First-principles data

compound & symmetry & system & functional & result & expt. \\
\hline
ScSbSe$_2$Te & R3m & - & PET-OMat-S+D3(BJ) (machine-learned potential) & mean atomic volume 26.2 Å³ per atom & - \\
tetragonal perovskite BaTiO$_3$ & - & constrained to the PbTiO$_3$ lattice & B3PW91 & calculated lowest direct band-gap energy E$_{dir}$ 4.222 eV & unstrained BaTiO3 (tetragonal, P4mm): smallest direct gap = 3.05 eV (single crystal, 298 K, from k^2 extrapolation, optical absorption edge) \\
Mg2Cd2Se3Te & Cm & - & DFT-PBE & unit cell dimension a 14.59 angstrom; b-axis lattice constant 4.408 angstrom; c lattice constant 7.583 angstrom; mass density 4.417 g/cm³; mean distance to the closest neighbouring atom 2.648 angstrom; lattice angle β of the conventional cell 100.3 deg & - \\
PbCdSe$_2$ & R3m & - & DFT-PBE & calculated electronic band gap 1.11 eV & - \\
Sr$_3$VMnO$_8$ & R3m & (0001)-plane biaxial strain: +3% & DFT-PBEsol & strain component in the direction normal to (0001) -1.897 % & - \\
Al$_4$TaC$_4$ & P$\bar{3}$m1 & - & LAK & mean density of states in a window of roughly ±0.4 eV centred on E$_F$ 0.090 states/eV per atom & - \\
KCr$_4$Ni$_3$O$_{12}$ & Im$\bar{3}$ & - & PBE+U & net magnetization 0.65 μ_B/atom & - \\
paraguanajuatite (Bi$_2$Se$_3$) & - & under 3 GPa & PBE+D3(BJ) & mean atomic volume 26.4 Å³ per atom & Bi2Se3 (R-3m) at ambient pressure: volume = 28.38 Å³/atom (diffraction) \\